Computed values

At the MACE-MPA-0+D3(BJ) (machine-learned potential) level, rhombohedral HfZr₂S₃Se₃ (R3) shows a formation energy of -1.51 eV/atom. At the PET-MAD-S 1.6 (machine-learned potential) level, tetragonal YCu₄Al₂ (I4/mmm) ((001)-plane biaxial strain: -1.2%) shows a volume of 14.5 Å³/atom. At the hybrid DFT (HSE06) level, Sr3Mg3SeTeS4 (C2) shows a calculated smallest direct gap of 2.920 eV. At the rSCAN level, hexagonal LaCuAl (P6̄m2) shows a volume of 22.8 Å³/atom. At the DFT (r2SCAN) level, In3Ga2P5 (C2) shows a volume of 23.4 Å³/atom. According to hybrid DFT (HSE06), orthorhombic Cd₈SeTe₇ (Pmm2) has a mean electron effective mass of 0.10 m_e. According to DFT-PBEsol, trigonal Ru₃RhCo₆ (P3m1) (uniaxial strain ε = +3% along [11̄00]) has a spin polarisation near the Fermi level of -9.62 %, a largest spin moment on one atom of 1.684 μB and a uniaxial stress, positive in tension of 10.80 GPa. At the DFT (r2SCAN) level, tetragonal Co₇Pb (I4/mmm) (remark: doubtful) shows a shear modulus (Hill average) of 70.07 GPa, a Young's modulus (Hill average) of 182.6 GPa, an elastic constant C11 of 212.8 GPa, an elastic constant C12 of 122.8 GPa, an elastic constant C13 of 130.7 GPa and an elastic constant C33 of 197.4 GPa. At the DFT (r2SCAN) level, Fe5Pt4Ni (P4/mmm) shows an elastic constant C13 of 162.2 GPa, an elastic constant C33 of 310.1 GPa, an elastic constant C44 of 100.8 GPa, a largest spin moment on one atom of 3.263 μB, a Poisson's ratio (Hill average) of 0.322 and a longitudinal speed of sound in a polycrystal of 4.889 km/s. According to DFT-PBEsol, trigonal Fe₂Co (P3̄m1) ((0001)-plane biaxial strain: -2.4%) has a density of states within about 0.2 eV of the Fermi level of 0.790 states/eV per atom, a mean Fermi velocity of 3.641 10⁵ m/s, a spin polarisation near the Fermi level of -32.21 %, a largest spin moment on one atom of 2.452 μB, a magnetocrystalline anisotropy (positive for an easy axis) of 0.107 meV/atom and a magnetocrystalline anisotropy per volume (positive for an easy axis) of 1.615 MJ/m³. At the PET-OMat-S (machine-learned potential) level, trigonal SrCoGaO₆ (P312) shows a lowest optical phonon at the zone centre (negative if imaginary) of 114.8 cm⁻¹. According to GLLB-SC, trigonal RhC₆N₆H₃ (P3̄1m) ((0001)-plane biaxial strain: +2.4%) has a calculated band gap of 7.51 eV. At the DFT-PBEsol level, tetragonal BaNi₃Si (P4/nmm) shows an elastic constant C33 of 160.3 GPa, an elastic constant C44 of 49.54 GPa, a Poisson's ratio (Hill average) of 0.344, a longitudinal speed of sound in a polycrystal of 4.542 km/s, a transverse speed of sound in a polycrystal of 2.212 km/s and an elastic Debye temperature of 290.6 K. According to r2SCANh, PbNb6O16 (Amm2) has a calculated band gap of 2.87 eV. According to r2SCAN+D3(BJ), trigonal TaSn₂SSe₅ (P3m1) has a density of states within about 0.2 eV of the Fermi level of 0.270 states/eV per atom. According to r2SCAN+D3(BJ)-ATM, CaCuAsF (P4/nmm) (on the lattice of SrCuAsF) has a density of states within about 0.2 eV of the Fermi level of 0.407 states/eV per atom. At the DFT-PBEsol level, trigonal BaSn₂Te₃ (P3̄m1) shows a formation energy of -0.74 eV/atom. According to DFT (r2SCAN), tetragonal NpPd₂Si₂ (I4/mmm) ((110)-plane biaxial strain: +1.2%) (remark: not the ground state) has a net magnetic moment of 0.81 μB/atom. Experimentally, LuNiO3 (Pnma) has an ordered moment of 1.4 μB (for Ni, the larger of two Ni sites' moments, at 2 K, by neutron diffraction, on a powder). At the DFT (r2SCAN) level, orthorhombic LuNiO₃ (Pnma) (applied [010]–[100] shear of +2.25%) shows a density of states within about 0.4 eV of the Fermi level of 0.136 states/eV per atom, a spin polarisation near the Fermi level of 98.85 %, a largest spin moment on one atom of 0.966 μB, an energy relative to the unstrained cell of 1.809 meV/atom and a shear stress of 2.534 GPa. According to DFT-PBEsol, monoclinic La₄AgZn₂Al (C2/m) (R3̄m atomic arrangement) has a lattice constant a of 9.126 Å, a lattice constant b of 5.258 Å, a lattice constant c of 9.139 Å, a density of 6.603 g/cm³ and a mean distance to the nearest neighbour of 3.194 Å. At the DD-r2SCANH level, orthorhombic Ge₂H₆O₂S (Cmcm) (uniaxial strain ε = -2.25% along [010]) shows a calculated band gap of 5.84 eV. According to MACE-MPA-0 (machine-learned potential), zinc-blende GaN (F-43m) (-2.4% uniaxial strain along [110], other dimensions held) has an energy relative to the unstrained cell of 6.811 meV/atom and a uniaxial stress, positive in tension of -7.872 GPa. At the DFT (r2SCAN) level, cubic Mo₂CoNiSi₂ (F4̄3m) shows a density of states within about 0.4 eV of the Fermi level of 1.141 states/eV per atom. At the DFT (r2SCAN) level, orthorhombic Hf₃NbO₈ (Cmmm) (uniaxial strain ε = -2% along [001]) (remark: doubtful: a missing or small moment may come from starting with too little spin, or none) shows a calculated band gap of 0.00 eV.